Within GGA-PBEsol, ordered Hf0.5Zr0.5As2 [Pmn2_1] is found to have a density of states within about 0.4 eV of the Fermi level of 0.171 states/eV per atom.

Within PET-OMAD-S+D3(BJ) (machine-learned potential), HfSiC2 [R3m] is found to have a shear modulus (Hill average) of 53.41 GPa, a Young's modulus (Hill average) of 145.2 GPa, an elastic constant C11 of 294.3 GPa, an elastic constant C12 of 100.5 GPa, an elastic constant C13 of 103.8 GPa and an elastic constant C33 of 346.5 GPa.

Experiment gives unstrained LaAsTe (Pnma) a volume of 28.05 Å³/atom (153 K, diffraction). Within GGA-PBE, LaAsTe [Pnma] (ε_biax = +3.6% in the (001) plane) is found to have a volume of 30.2 Å³/atom.

As measured, Ni (Fm-3m) has a volume of 10.94 Å³/atom (293 K, diffraction). hexagonal close-packed nickel was studied in GGA-PBE, where its volume equals 10.9 Å³/atom.